Computed values

Q: What does HSE06 hybrid DFT give for SrCe(AsO4)2 (I-4)?
A: The calculated band gap is 2.86 eV.

Task: estimate the HSE06 hybrid DFT result for Ca2Cu(PO4)2 (P-1).
Answer: calculated band gap 4.33 eV

Task: estimate the HSE06 hybrid DFT result for Rb3UTe4 (P2/c).
Answer: calculated band gap 1.28 eV

Q: What does HSE06 hybrid DFT give for GaAmO3 (P6_3/mmc)?
A: The calculated band gap is 2.07 eV.

When CuIn5S8 (alloy, Fd-3m) is measured, the band gap is 1.35 eV (0 K, intrinsic resistivity and Hall effect).
Task: estimate the HSE06 hybrid DFT result for CuIn5S8 (C2).
Answer: calculated band gap 1.45 eV

Task: estimate the r2SCAN meta-GGA result for In5Sn2 (C2/m).
Answer: calculated band gap 0.00 eV

Task: estimate the r2SCAN+rVV10 result for BaYbMnSe3 (Cmcm).
Answer: calculated band gap 0.00 eV

Q: What does HSE06 hybrid DFT give for NaGaCr2O8 (C2/m)?
A: The calculated band gap is 3.61 eV.

Task: estimate the HSE06 hybrid DFT result for Li3Nd2(BO3)3 (P21/c) (remark: 4f levels left out).
Answer: calculated band gap 6.47 eV

Q: What does HSE06 hybrid DFT give for NaCa2CeO4 (I4/mmm)?
A: The calculated band gap is 2.50 eV.

Task: estimate the HSE06 hybrid DFT result for Na2(O2)Cl (C2/m).
Answer: calculated band gap 2.18 eV

Q: What does r2SCAN meta-GGA give for CaSiTeO6 (P-31c)?
A: The calculated band gap is 4.32 eV.

Task: estimate the HSE06 hybrid DFT result for Rb2TlBiO4 (I-4).
Answer: calculated band gap 1.87 eV

Q: What does HSE06 hybrid DFT give for CeThSe2 (I4_1/amd)?
A: The calculated band gap is 0.00 eV.

Task: estimate the r2SCAN meta-GGA result for SrGeN2 (I-42d).
Answer: calculated band gap 3.23 eV

Q: What does HSE06 hybrid DFT give for KNaTe (Pnma)?
A: The calculated band gap is 2.89 eV.

Q: What does HSE06 hybrid DFT give for SrMn2AsP (I4mm)?
A: The calculated band gap is 1.06 eV.

Task: estimate the HSE06 hybrid DFT result for Ca3Cu2Zn2Bi4 (P-3m1).
Answer: calculated band gap 0.00 eV

Task: estimate the HSE06 hybrid DFT result for KGeSb (R3m).
Answer: calculated band gap 0.86 eV

Q: What does HSE06 hybrid DFT give for Sr2Si2Se5 (P21/c)?
A: The calculated band gap is 2.85 eV.

Q: What does r2SCAN meta-GGA give for CaMg3Ag2 (P6_3/mmc)?
A: The calculated band gap is 0.00 eV.

Task: estimate the HSE06 hybrid DFT result for Rb2RhNp3O12 (P-1).
Answer: calculated band gap 1.42 eV

Q: What does HSE06 hybrid DFT give for Ba2PdPH (P2_1/m)?
A: The calculated band gap is 0.74 eV.

Task: estimate the HSE06 hybrid DFT result for Ra2SmBiO6 (Fm-3m) (remark: 4f levels left out).
Answer: calculated band gap 3.70 eV